DFT results

Cd2AsBr (I-42d) by GGA-PBEsol → B0 35 GPa
SnCoMnTi (F-43m), (001)-plane biaxial strain: +1.5% by HSE → theoretical min. direct gap 1.260 eV, energy difference ΔE with respect to the unstrained lattice 7.533 meV per atom, ⟨σ∥⟩ (tension positive) 5.840 GPa
GaTa2C (R3m) by r²SCAN (remark: without LO-TO splitting) → highest optical phonon frequency at Γ 660 cm^-1
KAg2SbSe3S (Cm) by r²SCAN (remark: doubtful: it relaxed to a cell whose proportions differ from the given one's by over 8%) → orientationally averaged electronic relative permittivity εr,∞ 6.827, direction-averaged n(0) 2.613
MgNbVO2F8 (Cm), +2.4% uniaxial strain along [100] by r²SCAN+D3(BJ) (remark: doubtful: two programs disagree under rVV10) → lattice parameter c 7.567 Å
Nb2ZrSi2 (P4/mbm) by GGA-PBEsol → frequency of the lowest Γ-point optical mode (negative values denote imaginary frequencies) 119.2 cm^-1, phonon-induced electrical resistivity parallel to the basal plane at room temperature 29.85 micro-ohm cm, c-axis electron-phonon resistivity at room temperature 20.42 micro-ohm cm, electron-phonon interaction constant lambda 0.197, electronic mean free path at room temperature 11.01 nm
Mo3Co (Cmmm) by r²SCAN+rVV10 → DOS within ~0.2 eV of EF 0.677 states/eV per atom, Fermi-surface average of vF 4.512 10⁵ m/s, direction-averaged Drude plasma frequency 6.192 eV, ρ × λ (directional average) 8.419 10⁻¹⁶ Ω m²
Zn7MgS4O4 (Cm) by SevenNet-l3i5 (machine-learned potential) → shear modulus (VRH average) 29.99 GPa, polycrystalline Young's modulus (Hill) 80.73 GPa, highest Γ-point phonon frequency of the simulation cell 511.7 cm^-1, alloy formation enthalpy from the P3m1 parent compounds MgZn7O8 and MgZn7S8 82.16 meV per atom, ν_VRH 0.346, longitudinal wave speed cL in a polycrystal 5.392 km s⁻¹
tetragonal perovskite TiSnO3 by LDA → orientationally averaged electronic relative permittivity εr,∞ 6.808, direction-averaged n(0) 2.609
Bi5Al2Ga3 (I-4m2) by LDA → atomic volume 31 Å^3/atom
15R-silicon carbide, +1.6% biaxial strain in (11-20), no Poisson relaxation by Tersoff (force field) → energy difference ΔE with respect to the unstrained lattice 9.283 meV per atom, ⟨σ∥⟩ (tension positive) 8.903 GPa
C3BrN (P21/m), cell parameters taken from C3ClN by HSE06+D3 → average nearest-neighbor distance 1.299 Å, average Br-site bond length (first coordination sphere) 1.762 Å
Ti2PdSb3 (P-4m2) by OFR2 → ΔEf -0.4 eV atom⁻¹
Cd2Mg2SeTe3 (Amm2) by GGA-PBEsol (remark: without LO-TO splitting) → highest optical phonon frequency at Γ 273 cm^-1
BiLi2SbS4 (P2/m) by r²SCAN → CBM effective mass 0.30 m0
scheelite scandium vanadate by vdW-DF3-opt1 (remark: without LO-TO splitting) → highest optical phonon frequency at Γ 822 cm^-1 [experiment: highest zone-centre phonon 826.1 cm⁻¹ (powder, Raman)]